DFT results

HSE run on La2Mn2N3Cl3 (#187), lattice parameters set to In2Mn2N3Cl3 values finished: net moment = 0.7 μB/atom
PBE0@PBE run on 14H-SiC finished: computed smallest direct gap = 4.597 eV; vs measured: SiC (cubic, F-43m): smallest direct gap 6.0 eV (300 K)
MACE-MPA-0+D3(BJ) (machine-learned potential) run on MgCdZn4O6 (Cm) finished: energy of formation = -1.7 eV/atom
PET-OMAD-S (machine-learned potential) run on LaZn (Pm-3m) finished: volume = 25 Å³/atom; vs measured: volume 26.37 Å³/atom (diffraction)
TPSS run on ordered In0.8Al0.2As (#160) (remark: doubtful: it includes the strain energy of another functional's geometry) finished: energy of formation = -0.2 eV/atom
PET-MAD-S 1.6 (machine-learned potential) run on GeSnO4 (P21/c), +1.6% biaxial strain in the (001) plane finished: volume = 11 Å³/atom
optB88-vdW run on NaMn2InS4 (#121) finished: energy of formation = -0.9 eV/atom
r²SCAN run on IrAl3 (#166), uniaxially strained by -2.4% along [1-100], zero transverse strain (remark: doubtful) finished: mean Fermi velocity = 6.877 10⁵ m/s
SevenNet-0 (machine-learned potential) run on Zr3Mg (#223) finished: shear modulus (Hill average) = 15.68 GPa, Young's modulus (Hill average) = 44.02 GPa, elastic constant C11 = 116.8 GPa, elastic constant C12 = 55.35 GPa, elastic constant C44 = 9.65 GPa, Poisson's ratio (Hill average) = 0.403
GW (G0W0 from PBEsol) run on AlBNP (#156), -3% (0001) biaxial strain finished: computed band gap = 1.5 eV
MS2 run on AlYO3 (#156) finished: volume = 12 Å³/atom; vs measured: AlYO3 (P63/mmc): volume 12.34 Å³/atom (diffraction)
PET-OMat-S (machine-learned potential) run on ordered Sn0.75Si0.25O2 (#47), +2% (010) biaxial strain finished: energy relative to the unstrained cell = 12.53 meV/atom, mean in-plane stress, positive in tension = 8.342 GPa
rev-vdW-DF2 run on In2Al4N5Sb (#156), 3 GPa finished: lattice constant a = 3.176 Å, lattice constant c = 19.31 Å, density = 5.210 g/cm³, mean distance to the nearest neighbour = 2.013 Å, shortest distance from In to its first shell of neighbours = 2.060 Å, longest distance from In to its first shell of neighbours = 2.252 Å
GFN1-xTB (tight binding) run on AlB5N6 (#38), 2 GPa finished: volume = 10 Å³/atom
PBE+D3(BJ) run on WSeTe (P63mc), +2% uniaxial strain along [11-20] finished: volume = 22 Å³/atom
GGA-PBEsol run on GeBiScTe4, atomically thin sheet (remark: without LO-TO splitting) finished: top optical phonon = 232 cm-1
GGA-PBE run on TaCo4Ni3Si4 (#6) finished: volume = 12 Å³/atom
PW91 run on ordered Sn0.25Ge0.75O2 (#12) finished: computed smallest direct gap = 0.904 eV
MACE-MPA-0 (machine-learned potential) run on Hf3SnO8 (Cmmm) finished: volume = 11 Å³/atom
r²SCAN run on LaY (R3m), -1.5% biaxial strain in the (0001) plane finished: strain normal to the (0001) plane = 0.602 %
r²SCAN run on AuCdSb3 (#107) (remark: doubtful) finished: density of states within about 0.2 eV of the Fermi level = 0.433 states/eV per atom
MACE-MPA-0 (machine-learned potential) run on RuIr3Ni2Si3 (#156) finished: volume = 14 Å³/atom
GGA-PBE run on Cd2AsI, atomically thin sheet, lattice parameters set to Cd2AsBr values (remark: doubtful) finished: ionization energy = 4.3 eV
MEAM (force field) run on L10 FePt, -1% (001) biaxial strain finished: energy relative to the unstrained cell = 1.860 meV/atom, mean in-plane stress, positive in tension = -2.311 GPa
mBJ run on ordered CdSe0.25Te0.75 (#8), +1.2% (100) biaxial strain finished: mean electron mass = 0.16 m_e
GGA-PBE run on LaYNb2O8 (#5), uniaxial [010] strain of -1% finished: computed smallest direct gap = 3.816 eV
GGA-PBE run on ordered InGa0.5Al0.5O3 (#187), uniaxial [0001] strain of +3% finished: volume = 12 Å³/atom
GGA-PBEsol run on CaCdMo2O8 (I-4), +1% biaxial strain in the (100) plane finished: volume = 13 Å³/atom
r²SCAN run on hcp Cu finished: volume = 12 Å³/atom; vs measured: Cu (Fm-3m): volume 11.83 Å³/atom (diffraction)
SCAN run on PtCuAl2 (#156) finished: density of states within about 0.2 eV of the Fermi level = 0.361 states/eV per atom, mean Fermi velocity = 7.276 10⁵ m/s
HSE run on Pb2SbCl (#156) finished: computed band gap = 0.6 eV
GGA-PBEsol run on Be4TeO7 (#216), -1.5% (111) biaxial strain finished: computed band gap = 1.6 eV